Calculated properties

r²SCAN predicts that cubic SbNa$_{3}$ (remark: doubtful) has a m$_{e}$* of 0.11 m_0. rVV10 predicts that fcc Al has a calculated VBM–CBM gap of 0.0 eV. As measured, Al (Fm-3m) has a band gap of 0 eV (a metal, no gap). PBEsol predicts that Fe$_{13}$Co$_{3}$ (P4/mmm, No. 123) has a formation enthalpy of 0.0 eV per atom. TPSS predicts that TiMoS5 (Pmn21) (remark: doubtful: the cell's symmetry or starting geometry may have kept it from a lower structure) has a DOS within ~0.4 eV of E$_{F}$ of 0.428 states/eV per atom. LDA gives InGa$_{3}$N$_{3}$Sb (P3m1, No. 156) a DOS within ~0.2 eV of E$_{F}$ of 0.135 states/eV per atom. PBE predicts that a two-dimensional structure of ZnIn$_{2}$S$_{4}$ (+3% uniaxial strain along a shortest lattice vector, other dimensions held) (remark: doubtful) has a workfunction of 6.7 eV. HSE06 gives a two-dimensional structure of NiBi$_{2}$Te$_{4}$ (remark: doubtful: this k-mesh is coarse for a metal) a workfunction of 4.5 eV. PBE+D3 gives Si2N2O (Cmc21) (at 10 GPa) a cell volume per atom of 11 Å³ per atom. Experiment gives Si2N2O (Cmc21) at ambient pressure a volume of 11.82 Å³/atom (diffraction). PBE gives Mg4As2O9 (P-3) (P-3 order with 25% unlike pairs) a formation enthalpy of -1.7 eV per atom. PBEsol predicts that Ge$_{2}$Si$_{9}$C (P3m1, No. 156) (+1.6% biaxial strain in the (0001) plane) has an out-of-plane strain ε$_{⊥}$ for the (0001) orientation of -0.570 %. PBE gives Ru$_{2}$RhNi (P2/m, No. 10) (at 5 GPa) a DOS within ~0.2 eV of E$_{F}$ of 1.285 states/eV per atom and a mean Fermi velocity ⟨v$_{F}$⟩ of 3.662 10⁵ m/s. PBE predicts that SnGe (F-43m, No. 216) has a cell volume per atom of 30 Å³ per atom. WC predicts that MnFeCo4Ni2 (P3m1) (-2% biaxial strain in the (0001) plane) has a DOS within ~0.2 eV of E$_{F}$ of 1.149 states/eV per atom, a spin polarisation near the Fermi level of -25.76 % and a highest spin moment of any atom of 2.223 Bohr magnetons. PBEsol gives Pb$_{2}$TiSnO$_{6}$ (Pmm2, No. 25) a m$_{e}$* of 0.59 m_0. PET-OMat-S (machine-learned potential) predicts that Mg$_{2}$PbBiBr$_{3}$ (P4/mmm, No. 123) has a c$_{44}$ of 10.28 GPa. RPBE+D3 gives wurtzite CdS a frequency of the lowest Γ-point optical mode (negative values denote imaginary frequencies) of 39.48 cm^-1. PBEsol predicts that Zn$_{2}$STe (P3m1, No. 156) (at 1.5 GPa) has a cell volume per atom of 23 Å³ per atom. r²SCAN+rVV10 predicts that NbCrPb (P-62m) has a DOS within ~0.2 eV of E$_{F}$ of 0.653 states/eV per atom, a spin polarisation near the Fermi level of -23.21 % and a highest spin moment of any atom of 3.264 Bohr magnetons. r²SCAN predicts that Fe$_{5}$Ni$_{3}$Pt$_{2}$ (R-3m, No. 166) has a net magnetic moment μ of 1.9 μB per atom. r²SCAN predicts that half-Heusler MnNiSb (remark: without LO-TO splitting) has a maximum zone-center phonon frequency (no LO-TO splitting) of 231 cm^-1. PBE+D3(BJ) gives W3ReSe8 (P-6m2) a net magnetic moment μ of 0.0 μB per atom. PBEsol predicts that SrCaAsI (Pmm2, No. 25) has a frequency of the lowest Γ-point optical mode (negative values denote imaginary frequencies) of 28.41 cm^-1. PBE gives VFeN$_{2}$ (P-4m2, No. 115) a net magnetic moment μ of 0.2 μB per atom. PET-MAD-S 1.6 (machine-learned potential) gives W$_{2}$MoS$_{9}$ (Cmmm, No. 65) a cell volume per atom of 27 Å³ per atom.